DFT results

We ran r2SCAN on ScIn in I41/amd and found that its magnetic moment per atom is 0.00 μ_B/atom. When a dilute Bi solute in Mn3Co8Si5 in Pm-3m is calculated with r2SCAN, the solution energy of Bi is 2.53 eV, the ΔH$_{sol}$(Bi) at saturation is 2.53 eV and the Bi impurity relaxation volume Ω$_{rel}$ is 13.5 Å³. When RbBiO$_{2}$ in C2/c, monoclinic is calculated with r²SCAN+rVV10, the magnetic moment per atom is 0.00 μ_B/atom. Experiment gives Na4NpO5 (I4/m) a volume of 13.10 Å³/atom (298 K, diffraction). When Na$_{4}$NpO$_{5}$ in I4/m, tetragonal is calculated with r²SCAN+U, the cell volume per atom is 12.9 Å3/atom. We ran r²SCAN+rVV10 on Ag$_{13}$Zn$_{2}$ in P$\bar{1}$, triclinic and found that its Wulff shape elongation is 1.03, its flatness of the equilibrium crystal shape is 1.01, its Wulff area ratio A$_{hkl}$/A$_{total}$ for the dominant form is 7 %, its weighted surface energy of the Wulff shape is 1.218 J m⁻² and its 5 nm particle formation energy is 0.197 eV per atom. We ran RPBE on Mn3Co4Ge in I4/mmm (face: (1 1 4)) (remark: on (114)) and found that its potential of zero charge (RPBE) is -0.34 V and its electrochemical double layer capacitance per unit area at the RPBE level is 21.0 μF/cm². We ran r2SCAN on HfTi$_{2}$ in P6/mmm, hexagonal and found that its max. atomic moment is 0.71 μ_B, its magnetisation μ$_{0M}$ is 0.00 T, its abs((N_↑ − N_↓)/(N_↑ + N_↓)) at E$_{F}$ is 0.00 % and its FM stabilisation energy against the most favourable competing order is -15 meV per magnetic atom. We ran r2SCAN on Sr3SO6 in R-3 and found that its magnetic moment per atom is 0.00 μ_B/atom. When Ho$_{2}$NiIn in P4/mmm, tetragonal is calculated with r2SCAN (remark: 4f moments left out), the magnetic moment per atom is 0.00 μ_B/atom. We ran an optimally tuned hybrid (PBE-based, with a spin-orbit correction) on BiScO$_{4}$ in P2/c, monoclinic and found that its calculated energy difference ΔE$_{g}$ between the smallest direct and fundamental band gaps using the optimally tuned (OT) hybrid is 0.03 eV. When nitrogen in an interstitial position (N$_\text{i}$) in Gd$_{3}$Ga$_{5}$O$_{12}$ garnet is calculated with r2SCAN, the binding energy of a single interstitial N atom is -4.52 eV, the relaxation volume Ω$_{rel}$ of an interstitial nitrogen atom is 11.3 Å³ and the ΔM$_{tot}$ of the cell on adding one N atom is 1 μ_B. We ran r2SCAN on the (01-15) surface of Sc3Rh4Ga in R-3m and found that its surface energy σ is 1.93 J m⁻².